When ZnSe (+3% (001) biaxial strain) is calculated with DFT-PBE (remark: without LO-TO splitting), the highest phonon wavenumber at q = 0 (without LO–TO splitting) is 207 cm⁻¹. Experiment gives unstrained ZnSe (zincblende, F-43m) a highest zone-centre phonon of 207 cm⁻¹ (Raman scattering).

When Al₃Sn (P6₃/mmc) is calculated with DFT-PBE (remark: doubtful: it includes the strain energy of another functional's geometry), the formation energy from the elements is 0.16 eV per atom.

When Ag₃Cu₃Sn₂ (Pmm2) (+0.75% (100) biaxial strain) is calculated with DFT-PBEsol, the electronic density of states near the Fermi level (within about 0.2 eV) is 0.275 states/eV per atom and the mean in-plane stress (negative in compression) is 1.050 GPa.

When rutile HfO₂ (+1.2% [100] uniaxial strain) is calculated with DFT-PBEsol, the cell volume per atom is 12.4 Å3/atom. In experiments on unstrained HfO2 (P21/c), the volume is 11.53 Å³/atom (diffraction).